DFT results

| crystal | space group | case | method | remark | result | experiment |
|---|---|---|---|---|---|---|
| HfZr2NbN4 | R3m | (11-20) surface, 7.9 Å film | TM | doubtful: it includes the strain energy of another functional's geometry | surface energy per unit area 2.94 J/m^2 | - |
| monoclinic Ti₅Te₈ | No. 12 | neutral Ti-site vacancy (8-fold site), 26-atom cell, Te-rich growth conditions | GGA-PBEsol | - | defect formation energy -0.65 eV | - |
| monoclinic calcium nitride | No. 12 | (100) surface, 4.9-Å-thick slab | r²SCAN+rVV10 | - | E_vac − E_VBM 2.63 eV | - |
| monoclinic Ga₃AlBa₂Se₈ | No. 6 | - | r²SCAN | - | volume 29.4 A^3/atom | - |
| Fe3Ni2Cu | C2 | - | r²SCAN | - | ΔE_f 0.02 eV per atom | - |
| monoclinic yttrium niobate | - | Bi replacing Y, 1 in every 4 substituted | evGW@r²SCAN | - | calculated maximum bandgap in the neighbourhood of the Fermi energy 5.038 eV; calculated HOMO-LUMO energy gap ΔE_HL 5.038 eV | undoped YNbO4 (monoclinic fergusonite, C2/c): band gap = 4.55 eV (powder, UV-vis diffuse reflectance) |
| Ba2MgAu | - | (110) film, about 8 Å thick (on the ordered crystal's own axes), with Ag for the outermost Au | MGGAC | - | calculated electronic band gap 0.00 eV | - |
| monoclinic Al₅InN₅P | No. 8 | - | GGA-PBEsol | - | mean density of states in a window of roughly ±0.4 eV centred on E_F 0.030 states/eV per atom | - |
| cubic InZnBa₂ | No. 225 | (110) surface, 11.6-Å-thick slab | GGA-PBEsol | - | vacuum work function 2.62 eV | - |
| rhombohedral titanium ditelluride | No. 166 | neutral antisite Te on the Ti sublattice, 36-atom cell, Ti-rich growth conditions | r²SCAN+D3(BJ) | - | defect formation energy 4.70 eV | - |
| tetragonal AgAu₂Mn | No. 119 | Pd replacing Ag, 1 in every 9 substituted | GGA-PBEsol | - | mean density of states in a window of roughly ±0.4 eV centred on E_F 0.406 states/eV per atom; near-E_F spin polarization -28.47 %; M_tot per cell 37.86 μB; largest atomic spin magnetic moment 4.066 μB | - |
| Ti4GaAlN2 | P-6m2 | (11-20) surface, 5.9 Å film | DFT-LDA | - | vacuum work function 3.01 eV | - |
| SnTaZr₂Se₈ | - | 2D sheet | r²SCAN | - | lattice constant a 3.732 angstrom; b lattice parameter 13.29 angstrom; thickness excluding van der Waals radii 3.213 angstrom | - |
| rhombohedral Zr₃Y₅N₈ | No. 166 | neutral N-site vacancy (next to 4 Y and 2 Zr), 32-atom supercell | HSE | - | mean density of states in a window of roughly ±0.4 eV centred on E_F 0.205 states/eV per atom | - |
| YTiCu5Pd | Pmm2 | - | GGA-PBEsol | - | ΔE_f -0.23 eV per atom | - |
| trigonal MoSnPtS₆ | No. 149 | 2D sheet, 2-layer slab | HSE12s | - | E_vac − E_CBM 5.54 eV | - |
| trigonal potassium bismuth sulfide | No. 164 | (101̄0) surface, 10.5-Å-thick slab | HSE | - | E_vac − E_VBM 5.44 eV | - |
| PbCa₂Br₆ | - | Se replacing Br (next to 1 Ca and 2 Pb) in a sheet, 1 in every 18 substituted | GGA-PBEsol | - | substitution energy 2.48 eV | - |
| rhombohedral iron carbide | No. 167 | B replacing C, 1 in every 8 substituted | r²SCAN | - | mean density of states in a window of roughly ±0.4 eV centred on E_F 0.558 states/eV per atom; near-E_F spin polarization -49.92 %; M_tot per cell 54.3 μB; largest atomic spin magnetic moment 2.395 μB | - |
| hexagonal Cu₂Nb | No. 191 | (112̄0) surface, 6.4-Å-thick slab | optB86b-vdW | - | mean density of states in a window of roughly ±0.2 eV centred on E_F 0.868 states/eV per atom | - |
| orthorhombic Ca₂C₃ | No. 58 | - | r²SCAN | - | ΔE_f -0.32 eV per atom | - |
| orthorhombic RhIr₃Ca₂P₄ | No. 21 | - | r²SCAN | - | lattice constant a 5.823 angstrom; b lattice parameter 5.826 angstrom; lattice constant c 9.514 angstrom | - |
| orthorhombic Ga₄AuPd₃Ca₂ | No. 21 | - | r²SCAN | doubtful: it relaxed to a cell whose proportions differ from the given one's by over 8% | mean density of states in a window of roughly ±0.4 eV centred on E_F 0.438 states/eV per atom | - |
| tetragonal Ag₂Au₄Ca | No. 139 | (101) surface, 4.3-Å-thick slab | GGA-PBEsol | - | surface energy per unit area 1.11 J/m^2 | - |
| hexagonal Y₂PTe | No. 194 | Ta replacing Y, 1 in every 16 substituted | HSE | doubtful: it includes the strain energy of another functional's geometry | substitution energy 3.32 eV | - |
| orthorhombic FeMn₅ | No. 65 | - | MACE-MPA-0 (machine-learned potential) | - | compression modulus 152 GPa | - |
| rhombohedral AlCu₇ | No. 166 | (112̄0) surface, 6.4-Å-thick slab | DFT-LDA | - | mean density of states in a window of roughly ±0.2 eV centred on E_F 0.289 states/eV per atom | - |
| ZnSnF6 | R-3 | In substituting for Sn, 1 in 4 | r²SCAN | - | lattice constant a 5.141 angstrom; lattice constant c 13.92 angstrom; mean dopant-site bond length (CN = 6) 2.071 angstrom; per-atom volume change ΔV/V_0 -0.031 % | - |
| hexagonal CuAuBa₂As₂ | No. 187 | - | vdW-DF-C09 | doubtful: it includes the strain energy of another functional's geometry | ΔE_f -0.90 eV per atom | - |
| orthorhombic CuV₃ | No. 65 | (100) surface, 9.2-Å-thick slab | GGA-PBEsol | - | mean density of states in a window of roughly ±0.2 eV centred on E_F 1.127 states/eV per atom | - |
| tetragonal Rh₂LaSi₂N | No. 139 | - | SOGGA | - | calculated electronic band gap 0.00 eV | - |
| tetragonal Ga₂CuPdCa | No. 119 | - | DFT-LDA | - | mean density of states in a window of roughly ±0.2 eV centred on E_F 0.506 states/eV per atom | - |